Calculated properties

| Compound | Symmetry | System | Theory | Remark | Result | experiment |
|---|---|---|---|---|---|---|
| orthorhombic AgAlS₂ (silver aluminum sulfide) | #33 | - | GGA-PBEsol | - | volume 20.7 Å³ per atom | AgAlS2 (P3m1): volume = 18.14 Å³/atom (diffraction) |
| tetragonal CaHfNi₂ | #123 | - | GGA-PBEsol | - | bulk modulus K 86 GPa | - |
| tetragonal Ta₂Si (ditantalum silicide) | #140 | Si-site Be (Be_{Si}), 12.5% Be | HISS | - | electronic DOS in a window of about ±0.4 eV centered on the Fermi energy 0.383 states/eV per atom | - |
| Hf3Ru2Ga | P4/mmm | - | r2SCAN+SOC | - | volume 17.3 Å³ per atom | - |
| orthorhombic ordered Sc₀.₈Ga₀.₂N(010) | #71 | 4.5 Å film | HSE06 | doubtful: it includes the strain energy of another functional's geometry | specific surface energy 1.11 J/m2 | - |
| tetragonal Hf₄NiSi | #124 | - | GGA-PBEsol | - | formation energy from the elements -0.54 eV/atom | - |
| orthorhombic TiNbW₂N₄ | #38 | neutral N self-interstitial (Nᵢ), 24-atom cell | GGA-PBEsol | - | electronic DOS in a window of about ±0.4 eV centered on the Fermi energy 0.236 states/eV per atom | - |
| Cr5Al | P4/mmm | (110) surface, 8.1 Å film | r²SCAN | doubtful | magnetic moment per atom 0.61 μ_B/atom | - |